Compound  Symmetry  System  Method  Remark  Result  experimental value
rhombohedral Co4GeSi3  R3, rhombohedral  +3% biaxial (10-10) strain at constant perpendicular cell length  DFT-PBEsol  -  energy relative to the unstrained structure 29.36 meV/atom; average in-plane stress (σ_xx + σ_yy)/2 (tensile > 0) 13.29 GPa  -
W2S3Se  -  nanosheet  DFT-PBE  doubtful  ionisation energy 5.31 eV  -
orthorhombic In2TeP  Imma, orthorhombic  -  DFT (LDA)  -  DOS within ~0.2 eV of E_F 0.200 states/eV per atom  -
trigonal CoMnTl2Cl6  P-3m1, trigonal  -  PET-OMat-S (machine-learned potential)  -  lowest ω_opt(Γ) (< 0 if imaginary) -27.11 cm^-1  -
rhombohedral Ti2Hf2CN3  R-3m, rhombohedral  -  DFT (r2SCAN)  -  heat of formation -1.77 eV/atom  -
tetragonal Mg4NSbCl2  I-4m2, tetragonal  -  DFT (LDA)  -  heat of formation -0.93 eV/atom  -
Mn3ZnSSe3  Pm  -  PET-OMat-S (machine-learned potential)  -  heat of formation -0.50 eV/atom  -
monoclinic Hf6CN3  Pm, monoclinic  under biaxial strain of +0.75% in the (100) plane  DFT-PBEsol  -  DOS within ~0.2 eV of E_F 0.519 states/eV per atom; energy relative to the unstrained structure 2.323 meV/atom; average in-plane stress (σ_xx + σ_yy)/2 (tensile > 0) 3.665 GPa  -
CaTiO3  P4mm  on the lattice of PbTiO3  DFT-PBEsol  doubtful  directionally averaged hole effective mass (harmonic mean) 1.471 m₀  -
hexagonal Pt2MoTaSe8  P-6m2, hexagonal  uniaxially strained by +0.8% along [1-100]  rev-vdW-DF2  -  computed VBM–CBM gap 0.00 eV  -
vanadium(IV) sulfide  -  nanosheet, at the lattice parameters of SnS2  DFT-PBEsol  -  DOS within ~0.2 eV of E_F 1.235 states/eV per atom; DOS spin polarization near E_F 97.08 %; maximum local spin moment 1.205 μB  -
MoSSe  -  sheet, +1.2% uniaxial strain along a shortest lattice vector  PET-OMAD-S (machine-learned potential)  -  lowest ω_opt(Γ) (< 0 if imaginary) 201.5 cm^-1  -
rhombohedral Sb2Se2Te  R-3m, rhombohedral  +2% biaxial (0001) strain at constant perpendicular cell length  PBE+D3(BJ)  without LO-TO splitting  highest optical phonon frequency at Γ 183 cm^-1  -
monoclinic Al8Cd2PtNi  P2/m, monoclinic  +1.5% biaxial (001) strain at constant perpendicular cell length  DFT-PBEsol  -  DOS within ~0.4 eV of E_F 0.319 states/eV per atom; energy relative to the unstrained structure 5.173 meV/atom; average in-plane stress (σ_xx + σ_yy)/2 (tensile > 0) 3.023 GPa  -
rhombohedral Zn3MgCa2O6  R3, rhombohedral  -  SevenNet-l3i5 (machine-learned potential)  -  volume per atom 14.0 Å3/atom  -
cubic gallium monophosphide  Pa-3, cubic  -  HSE06@PBE  -  computed direct gap E_g,dir 0.871 eV  GaP (zincblende, F-43m): smallest direct gap 2.8 eV (Γ15v to Γ1c)
beta-AlGaO3  -  strained +3.6% in shear between [001] and [010]  GLLB-SC  -  computed direct gap E_g,dir 5.932 eV  AlGaO3 (alloy, R-3c): band gap 6.45 eV (film, XPS energy-loss onset)
trigonal ReMoS3Se  P3m1, trigonal  -  PBE+D3(BJ)  -  total magnetic moment per atom 0.03 μB per atom  -
monoclinic Mo2SSe2Te  Cm, monoclinic  -  PET-OMAD-S+D3(BJ) (machine-learned potential)  -  volume per atom 19.1 Å3/atom  -
tetragonal Al2LuLaO6  I-42m, tetragonal  -  r2SCAN+D3(BJ)  -  CBM effective mass 0.71 m₀  -
trigonal Zn2CdMgO4  P3m1, trigonal  -  DFT-PBEsol  -  volume per atom 12.9 Å3/atom  -
tetragonal Nb4CN2  I4/mmm, tetragonal  -  LAK  -  DOS within ~0.2 eV of E_F 0.429 states/eV per atom  -
BaAl2ZrO6  P4/mmm  -  DFT-PBE  -  volume per atom 10.8 Å3/atom  -
hexagonal InAu2  P63/mmc, hexagonal  -  DFT (LDA)  doubtful: it includes the strain energy of another functional's geometry  heat of formation -0.10 eV/atom  -